First-principles data

- AlCrF5 (space group #71): MACE-MPA-0 (machine-learned potential) volume 12.4 Å³/atom
- CoMnTe2 (space group P-3m1): GGA-PBEsol volume 18.4 Å³/atom
- HfTaW (space group #74): GGA-PBE volume 19.2 Å³/atom
- Os (space group P63/mmc), at 5 GPa: DFT-LDA volume 13.5 Å³/atom; vs measured: Os (P63/mmc) at ambient pressure: volume 13.98 Å³/atom (diffraction)
- Ag2Sc (space group #139): DFT-LDA volume 17.3 Å³/atom
- HfN2Zr (space group #187), biaxial ε∥ = -1%, (0001) plane: PET-OMAD-S (machine-learned potential) volume 11.4 Å³/atom
- WMoSe4 (space group P-6m2): DFT-LDA volume 19.6 Å³/atom
- In4SSe3 (space group #156), biaxial ε∥ = -1.2%, (0001) plane: PBE+D3(BJ) volume 28.1 Å³/atom